First-principles data

Within B3PW91, Al4 B1 N1 P4 (R3m) is found to have a theoretical Eg^dir of 1.728 eV. Ag1 Ge1 Y2 (Amm2) was studied in PET-OMAD-S (machine-learned potential), where its ΔHf equals -0.65 eV atom⁻¹. Bi1 O1 S2 Y1 (Ima2) was studied in PBEsol, where its mh* (harmonic average over directions) equals 0.480 m_0, its polycrystalline shear modulus in the Voigt-Reuss-Hill approximation equals 33.16 GPa, its Hill Young's modulus EH equals 87.17 GPa, its maximum phonon frequency at Γ (simulation cell) equals 523.2 cm-1, its isotropic Poisson ratio (VRH) equals 0.314 and its longitudinal wave velocity of the polycrystalline aggregate equals 4.422 km/s. Li1 Na2 Sb1 (P63/mmc) was studied in vdW-DF3-opt1, where its theoretical Eg^dir equals 0.760 eV. Within rVV10, Al1 Cl1 S1 (P21/m) (remark: without LO-TO splitting) is found to have a highest phonon wavenumber at q = 0 (without LO–TO splitting) of 567 cm-1. Within r2SCAN+D3(BJ), F1 O1 Sr1 (C2/m) is found to have a min. optical phonon freq. at Γ (imag. as negative) of 90.90 cm-1, an ε∞ (isotropic average) of 2.518 and a long-wavelength index of refraction (isotropic average) of 1.587. Within HSE06, Al3 Cu1 Mo1 Nb1 (R3m) is found to have a V/N of 14.4 Å³/atom. When Ca3 Cu2 P4 Zn2 (P-3m1) is measured, the volume is 18.71 Å³/atom (diffraction). Within PET-OMat-S (machine-learned potential), Ca3 Cu2 P4 Zn2 (P-3m1) is found to have a V/N of 18.9 Å³/atom. Al1 P3 (R-3m) was studied in optB88-vdW, where its density of electronic states g(E) within roughly 0.2 eV on either side of the Fermi level equals 0.084 states/eV per atom. Ag2 B1 Ga1 S1 Se3 (P1) (biaxial ε∥ = +2%, (001) plane) was studied in MACE-MPA-0 (machine-learned potential), where its ΔE vs. the undeformed cell equals 2.717 meV/atom and its half-trace of the in-plane stress tensor (compression negative) equals 0.992 GPa. Ge1 Li2 Pb1 S3 Se1 (Cm) (biaxial ε∥ = -2%, (010) plane) was studied in HSE06, where its theoretical Eg^dir equals 2.894 eV. Within SevenNet-0 (machine-learned potential), As1 Ga2 In2 P3 (R3m) (under 0.5 GPa) (remark: without LO-TO splitting) is found to have a highest phonon wavenumber at q = 0 (without LO–TO splitting) of 409 cm-1. Within BEEF-vdW, Al2 Ta1 W1 (Cmmm) is found to have a V/N of 16.2 Å³/atom. In the lab, Mg3Nd (Fm-3m) shows a volume of 25.23 Å³/atom (diffraction). Within r2SCAN, β1-Mg3Nd is found to have a V/N of 26.3 Å³/atom. Cl5 Cs2 Ge1 I1 (I4mm) was studied in PBEsol, where its bulk modulus equals 11 GPa. Ta5MoN6 (P-6) was studied in PBEsol, where its electrical resistivity at 300 K equals 59.2 micro-ohm cm. In experiments on CuGaTe2 (I-42d), the bulk modulus is 44 GPa (chalcopyrite). chalcopyrite copper gallium telluride was studied in r2SCAN, where its bulk modulus equals 54 GPa. Within DD-PBE0+SOC, strontium metavanadate (SrV2O6) (C2/m) is found to have a theoretical Eg^dir of 5.763 eV. Ca1 Pb1 S4 Sr2 (P2/m) was studied in HSE06, where its theoretical Eg^dir equals 3.260 eV. Al2 As1 Sb1 (P-4m2) (superlattice, 2/2 stacking) was studied in r2SCAN, where its V/N equals 26.0 Å³/atom. Within MS-B86bl, Ir6Cd3Al2Ga (Cmmm) (remark: doubtful: it includes the strain energy of another functional's geometry) is found to have a ΔH_mix relative to Ir2CdAl (P4/mmm) and Ir2CdGa (P4/mmm) of 0.385 meV/atom. Within r2SCAN, C2 Ta1 Zr1 (P4mm) (with the lattice vectors of TiTaC2) is found to have an electrical resistivity at 300 K of 14.5 micro-ohm cm. Fe1 V3 (Pm-3n) was studied in HSE06, where its V/N equals 12.0 Å³/atom. Au2 Rb2 Se4 Th1 (C2/m) was studied in r2SCAN, where its theoretical density equals 6.883 g/cm^3, its average distance from each atom to its closest neighbor equals 2.818 angstrom, its length of lattice vector a equals 16.21 angstrom, its length of lattice vector b equals 4.360 angstrom, its unit-cell parameter c equals 8.097 angstrom and its β angle of the conventional unit cell equals 110.2 °.